Simulation summary

1. SrNb2O6 (P-31m): M06-SX onset of strong absorption (10 per μm) 6.141 eV, reflectance at 589 nm 11.07 %, refractive index at 589 nm 1.997, extinction coefficient at 589 nm 0.000, refractive index at 193 nm 3.226, extinction coefficient at 193 nm 0.697
2. C4H5BrClN3 (P-1), +4.5% biaxial strain in the (001) plane, other dimensions held: HSE06+D3 calculated smallest direct gap 3.729 eV, hole mass (harmonic mean over directions) 2.970 m_e, energy relative to the unstrained cell 2.087 meV/atom, mean in-plane stress, positive in tension 0.777 GPa
3. scheelite-type HfGeO4, sheared by +2.25% between the [110] and [001] axes: HSE06+BSE binding energy of the lowest direct exciton 0.447 eV, energy of the lowest bright exciton 5.930 eV, refractive index at 589 nm with excitons 2.106
4. AgVF6 (R-3): HSE06 calculated smallest direct gap 2.165 eV
5. Ti2Cu2GeSiSb2 (P-4m2): r2SCAN-L density of states within about 0.2 eV of the Fermi level 0.300 states/eV per atom
6. Cd4MgPbSe4Te2 (Pmm2), at 3 GPa: DD-r2SCANH calculated band gap 2.01 eV
7. Mo16AgAu (C2/m), under uniaxial strain of -0.8% in the [100] direction: HSE06 density of states within about 0.4 eV of the Fermi level 0.661 states/eV per atom
8. C4H10Cl2N10Zn (C2/c), under biaxial strain of +1.2% in the (001) plane: r2SCAN+D3(BJ) volume 10.9 Å³ per atom; vs measured: unstrained C4H10Cl2N10Zn (C2/c): volume = 11.06 Å³/atom (120 K, diffraction)
9. W2MoSe6 (P-6m2), under biaxial strain of -0.75% in the (0001) plane: HSE06+D3 lattice constant a 3.241 Å, lattice constant c 20.32 Å, density 8.426 g/cm³, mean distance to the nearest neighbour 2.507 Å, shortest distance from W to its first shell of neighbours 2.510 Å, longest distance from W to its first shell of neighbours 2.510 Å
10. Pb3SnTi2O9 (P4/mmm), external pressure of 1.5 GPa: SevenNet-l3i5 (machine-learned potential) volume 12.9 Å³ per atom
11. PtPdSb4 (P4/mmm): r2SCAN formation energy -0.24 eV per atom
12. CsNa2P (Fm-3m): LDA (remark: without LO-TO splitting) highest zone-center phonon 148 cm⁻¹
13. Ti6Si2BC (C2/m): LDA density of states within about 0.2 eV of the Fermi level 0.694 states/eV per atom
14. LaSb (Pm-3m), fixed LaAs cell: r2SCAN density of states within about 0.2 eV of the Fermi level 0.631 states/eV per atom, mean Fermi velocity 3.993 10⁵ m/s
15. V2RhPt (P4/mmm): PBEsol density of states within about 0.2 eV of the Fermi level 0.939 states/eV per atom, mean Fermi velocity 3.915 10⁵ m/s, shear modulus (Hill average) 132.4 GPa, Young's modulus (Hill average) 340.3 GPa, elastic constant C11 522.4 GPa, elastic constant C12 98.94 GPa
16. AgAu3Ga4O8 (R-3m), fixed AgAu3In4O8 cell: evGW@r2SCAN calculated smallest direct gap 1.250 eV
17. ordered Cd0.75Zn0.25S (R-3m): LDA (remark: doubtful: it includes the strain energy of another functional's geometry) formation energy -0.63 eV per atom
18. Sr2TaNO3 (Immm), at 6 GPa: HSE06 longest distance from Sr to its first shell of neighbours 2.823 Å, change in volume -3.630 %
19. Ca2AgBiTe4 (P2/m): LDA (remark: doubtful) electron effective mass 0.18 electron masses
20. MoSi4C5 (R3m), under biaxial strain of -1% in the (0001) plane: MACE-MPA-0 (machine-learned potential) energy relative to the unstrained cell 3.021 meV/atom, mean in-plane stress, positive in tension -4.496 GPa
21. Ag3AsS4 (Pmn21), external pressure of 2 GPa: PBEsol electron effective mass 0.16 electron masses
22. C9H8BrNS (P-1), external pressure of 0.5 GPa: rVV10 (remark: doubtful: the cells may differ in a second way, such as a distortion that only some of them made, so their differences needn't come from the stated change) hole mass (harmonic mean over directions) 3.160 m_e
23. Cr2FeN (P63/mmc): PET-OMat-S (machine-learned potential) elastic constant C44 38.80 GPa, Poisson's ratio (Hill average) 0.401, longitudinal speed of sound in a polycrystal 6.221 km/s, transverse speed of sound in a polycrystal 2.532 km/s, elastic Debye temperature 396.0 K
24. CdBi2S4 (R-3m), under uniaxial strain of -0.75% in the [1-100] direction: HSE06+D3 calculated band gap 1.68 eV